compound	space group	system	functional	remark	result	experimental value
Li$_3$In$_2$	#166	-	r2SCAN	-	density of electronic states g(E) within roughly 0.2 eV on either side of the Fermi level 0.197 states/eV per atom; unscreened plasma energy averaged over polarisation directions 5.582 eV; ħω_p,ab 5.934 eV; free-carrier plasma energy in the c direction 4.800 eV; orientationally averaged ρλ figure of merit 16.75 10⁻¹⁶ Ω m²; basal-plane resistivity scaling figure of merit (ρ$_{0λ}$) 14.91 10⁻¹⁶ Ω m²	-
L21 NbRu$_2$Al	-	-	LDA	-	density of electronic states g(E) within roughly 0.2 eV on either side of the Fermi level 0.090 states/eV per atom	-
AlB2-type LuB2	P6/mmm	-	PBEsol	-	density of electronic states g(E) within roughly 0.2 eV on either side of the Fermi level 0.289 states/eV per atom; average v$_F$ 6.908 10⁵ m/s; unscreened plasma energy averaged over polarisation directions 5.900 eV; ħω_p,ab 6.021 eV; free-carrier plasma energy in the c direction 5.652 eV; orientationally averaged ρλ figure of merit 10.04 10⁻¹⁶ Ω m²	-
fluorite-type LuH$_2$	-	-	rSCAN	-	density of electronic states g(E) within roughly 0.2 eV on either side of the Fermi level 0.179 states/eV per atom; average v$_F$ 7.737 10⁵ m/s	-
cubic Laves phase CaIr$_2$	-	on the lattice of YIr2	PBEsol	-	density of electronic states g(E) within roughly 0.2 eV on either side of the Fermi level 0.953 states/eV per atom; unscreened plasma energy averaged over polarisation directions 3.595 eV; orientationally averaged ρλ figure of merit 11.86 10⁻¹⁶ Ω m²	-
LaBi$_3$	#221	-	PBEsol	-	density of electronic states g(E) within roughly 0.2 eV on either side of the Fermi level 0.561 states/eV per atom	-
γ-TiAl	P4/mmm	-	LDA	-	density of electronic states g(E) within roughly 0.2 eV on either side of the Fermi level 0.900 states/eV per atom; average v$_F$ 3.709 10⁵ m/s; unscreened plasma energy averaged over polarisation directions 5.037 eV; ħω_p,ab 5.217 eV; free-carrier plasma energy in the c direction 4.655 eV; orientationally averaged ρλ figure of merit 8.398 10⁻¹⁶ Ω m²	-
Hf$_2$CN	#164	-	PW91	-	density of electronic states g(E) within roughly 0.2 eV on either side of the Fermi level 0.287 states/eV per atom; average v$_F$ 5.517 10⁵ m/s	-
delta-TiH2	Fm-3m	at 3 GPa	SCAN	-	density of electronic states g(E) within roughly 0.2 eV on either side of the Fermi level 0.532 states/eV per atom; average v$_F$ 2.019 10⁵ m/s	-
B2 MgAg	Pm-3m	+3% biaxial strain in the (001) plane	PBEsol	-	density of electronic states g(E) within roughly 0.2 eV on either side of the Fermi level 0.284 states/eV per atom; average v$_F$ 12.58 10⁵ m/s; unscreened plasma energy averaged over polarisation directions 8.462 eV; ħω_p,ab 8.474 eV; free-carrier plasma energy in the c direction 8.436 eV; orientationally averaged ρλ figure of merit 9.151 10⁻¹⁶ Ω m²	-
Nb	-	-	r2SCAN	-	density of electronic states g(E) within roughly 0.2 eV on either side of the Fermi level 1.452 states/eV per atom; average v$_F$ 5.835 10⁵ m/s	-
CaPd2Si2	I4/mmm	on the lattice of CaNi2Si2	LDA	-	density of electronic states g(E) within roughly 0.2 eV on either side of the Fermi level 0.527 states/eV per atom	-
SrCd$_2$Si$_2$	#164	-	PBEsol	-	density of electronic states g(E) within roughly 0.2 eV on either side of the Fermi level 0.611 states/eV per atom; unscreened plasma energy averaged over polarisation directions 4.430 eV; ħω_p,ab 4.511 eV; free-carrier plasma energy in the c direction 4.264 eV; orientationally averaged ρλ figure of merit 14.44 10⁻¹⁶ Ω m²; basal-plane resistivity scaling figure of merit (ρ$_{0λ}$) 13.82 10⁻¹⁶ Ω m²	-
LaIn3	Pm-3m	-	PBEsol	-	density of electronic states g(E) within roughly 0.2 eV on either side of the Fermi level 0.537 states/eV per atom; G$_{Hill}$ 33.03 GPa; isotropic Young's modulus in the Voigt–Reuss–Hill (VRH) scheme 83.47 GPa; elastic stiffness c11 97.82 GPa; elastic stiffness c12 39.39 GPa; elastic stiffness c44 35.85 GPa	-
AgPdSn$_2$	#164	on the lattice of AgCuSn2	r2SCAN	-	density of electronic states g(E) within roughly 0.2 eV on either side of the Fermi level 0.359 states/eV per atom; average v$_F$ 9.960 10⁵ m/s; unscreened plasma energy averaged over polarisation directions 7.107 eV; ħω_p,ab 7.688 eV; free-carrier plasma energy in the c direction 5.772 eV; orientationally averaged ρλ figure of merit 10.87 10⁻¹⁶ Ω m²	-
AgCuAl	#216	-	revPBE	-	density of electronic states g(E) within roughly 0.2 eV on either side of the Fermi level 0.398 states/eV per atom; average v$_F$ 11.12 10⁵ m/s	-
body-centered cubic Li	-	at 3 GPa	PBEsol	-	density of electronic states g(E) within roughly 0.2 eV on either side of the Fermi level 0.465 states/eV per atom; average v$_F$ 8.171 10⁵ m/s; G$_{Hill}$ 4.47 GPa; isotropic Young's modulus in the Voigt–Reuss–Hill (VRH) scheme 12.60 GPa; elastic stiffness c11 24.19 GPa; elastic stiffness c12 23.12 GPa	Li (Im-3m) at ambient pressure: shear modulus 4.22 GPa, C11 13.3 GPa (298 K, EBSD-coupled nanoindentation), C12 11.4 GPa (300 K); Li (β (bcc, A2), Im-3m) at ambient pressure: Young's modulus 11.4 GPa
TiTaCo$_6$	#187	-	WC	-	density of electronic states g(E) within roughly 0.2 eV on either side of the Fermi level 1.109 states/eV per atom	-
delta-Pd$_2$Al$_3$	#164	-	LDA	-	density of electronic states g(E) within roughly 0.2 eV on either side of the Fermi level 0.227 states/eV per atom	-
HfTiN2	R3m	on the lattice of HfZrN2	r2SCAN	-	density of electronic states g(E) within roughly 0.2 eV on either side of the Fermi level 0.398 states/eV per atom; average v$_F$ 4.730 10⁵ m/s; unscreened plasma energy averaged over polarisation directions 4.282 eV; ħω_p,ab 4.339 eV; free-carrier plasma energy in the c direction 4.166 eV; orientationally averaged ρλ figure of merit 13.81 10⁻¹⁶ Ω m²	-
D022 TiAl3	I4/mmm	at 3 GPa	r2SCAN	-	density of electronic states g(E) within roughly 0.2 eV on either side of the Fermi level 0.395 states/eV per atom; average v$_F$ 5.054 10⁵ m/s	-
Ru$_3$Ir	#187	-	PBE	-	density of electronic states g(E) within roughly 0.2 eV on either side of the Fermi level 0.756 states/eV per atom; average v$_F$ 6.114 10⁵ m/s	-
VSb$_2$	#140	on the lattice of TiSb2	r2SCAN	-	density of electronic states g(E) within roughly 0.2 eV on either side of the Fermi level 0.671 states/eV per atom; near-E$_F$ spin polarization 55.45 %; highest spin magnetic moment among all atomic sites 1.105 Bohr magnetons	-
TiNbAlC	P-6m2	-	LDA	-	density of electronic states g(E) within roughly 0.2 eV on either side of the Fermi level 0.337 states/eV per atom	-
CsCl-type SiOs	-	-	rev-vdW-DF2	-	density of electronic states g(E) within roughly 0.2 eV on either side of the Fermi level 0.151 states/eV per atom; G$_{Hill}$ 129.3 GPa; isotropic Young's modulus in the Voigt–Reuss–Hill (VRH) scheme 337.5 GPa; elastic stiffness c11 574.0 GPa; elastic stiffness c12 145.4 GPa; elastic stiffness c44 91.05 GPa	-
TiMoAlC	#186	-	LDA	-	density of electronic states g(E) within roughly 0.2 eV on either side of the Fermi level 0.428 states/eV per atom	-
IrCuAl	#216	-	PBEsol	-	density of electronic states g(E) within roughly 0.2 eV on either side of the Fermi level 0.461 states/eV per atom; average v$_F$ 4.845 10⁵ m/s; G$_{Hill}$ 8.73 GPa; isotropic Young's modulus in the Voigt–Reuss–Hill (VRH) scheme 25.77 GPa; elastic stiffness c11 187.2 GPa; elastic stiffness c12 166.0 GPa	-
rock-salt LaSe	-	-	r2SCAN	-	density of electronic states g(E) within roughly 0.2 eV on either side of the Fermi level 0.600 states/eV per atom; average v$_F$ 6.925 10⁵ m/s; unscreened plasma energy averaged over polarisation directions 5.480 eV; orientationally averaged ρλ figure of merit 12.06 10⁻¹⁶ Ω m²	-
ScCdGe	#186	-	LDA	-	density of electronic states g(E) within roughly 0.2 eV on either side of the Fermi level 0.474 states/eV per atom	-
SiPt	#51	-	WC	-	density of electronic states g(E) within roughly 0.2 eV on either side of the Fermi level 0.371 states/eV per atom	-
rock-salt InTe	-	-2% biaxial strain in the (111) plane	PW91	-	density of electronic states g(E) within roughly 0.2 eV on either side of the Fermi level 0.446 states/eV per atom; average v$_F$ 10.24 10⁵ m/s	-
C15 RbBi$_2$	-	-	optB88-vdW	doubtful	density of electronic states g(E) within roughly 0.2 eV on either side of the Fermi level 0.329 states/eV per atom	-